formula & space group & theory & calculated E$_{gap}$ [eV] & measured \\
\hline
rhombohedral In$_5$As$_3$Sb$_2$ & R3m, No. 160 & HSE06 hybrid DFT & 0.0 & InAs0.6Sb0.4 (random alloy without CuPt ordering, F-43m): band gap 0.12 eV (film, 13 K, photoluminescence) \\
AuNCO & Cmcm & evGW0@r2SCAN & 2.5 & - \\